{"compound": "monoclinic LaCN2Cl", "space_group": "P2_1/m, monoclinic", "method": "HSE06", "calculated Eg [eV]": 4.70}
{"compound": "trigonal BaLaZn2Ge2", "space_group": "P-3m1, trigonal", "method": "WC", "calculated Eg [eV]": 0.00}
{"compound": "tetragonal Sr2CaAl3", "space_group": "P4/mmm, tetragonal", "method": "HSE12", "calculated Eg [eV]": 0.00}
{"compound": "rhombohedral Mg2Cd2ZnTe5", "space_group": "R3m, rhombohedral", "system": "under +1.12% shear between [0001] and [1-100]", "method": "HSE06", "calculated Eg [eV]": 2.04}
{"compound": "monoclinic Na2LiO3", "space_group": "Cm, monoclinic", "method": "PBE0", "calculated Eg [eV]": 4.37}
{"compound": "rhombohedral lead hafnium oxide (PbHfO3)", "space_group": "R3m, rhombohedral", "expt.": "PbHfO3 (perovskite, Pbam): band gap 3.4 eV (optical measurement)", "method": "N12-SX", "calculated Eg [eV]": 4.33}
{"compound": "orthorhombic ScLa2Al2", "space_group": "Cmmm, orthorhombic", "method": "PBEsol", "calculated Eg [eV]": 0.00}
{"compound": "tetragonal LaEuPo2", "space_group": "P4/mmm, tetragonal", "system": "under +2.25% shear between [001] and [100]", "method": "PBEsol", "calculated Eg [eV]": 0.00}
{"compound": "tetragonal VIr", "space_group": "P4/mmm, tetragonal", "system": "cell parameters taken from VNi", "method": "HSE06", "calculated Eg [eV]": 0.00}
{"compound": "MgBePb2P4", "space_group": "I-4", "method": "HSE06", "calculated Eg [eV]": 0.86}
{"compound": "monoclinic Cs2SrPb2Se4", "space_group": "C2/m, monoclinic", "system": "under biaxial strain of -1% in the (001) plane", "method": "HSE06", "calculated Eg [eV]": 1.69}
{"compound": "rhombohedral cesium metaniobate (CsNbO3)", "space_group": "R3m, rhombohedral", "method": "LDA", "calculated Eg [eV]": 2.69}
{"compound": "monoclinic TeBr3", "space_group": "Cm, monoclinic", "method": "LDA", "calculated Eg [eV]": 2.03}
{"compound": "rock-salt TiN", "space_group": "Fm-3m", "system": "+2% biaxial strain in the (111) plane, other dimensions held", "expt.": "unstrained TiN (rock-salt (B1), Fm-3m): band gap 0 eV (a metal, no gap)", "method": "LAK", "calculated Eg [eV]": 0.00}
{"compound": "rhombohedral AuNiO2", "space_group": "R-3m, rhombohedral", "method": "LDA", "calculated Eg [eV]": 0.00}
{"compound": "tetragonal V2In", "space_group": "I4/mmm, tetragonal", "system": "under biaxial strain of -2% in the (001) plane", "method": "HSE06", "calculated Eg [eV]": 0.00}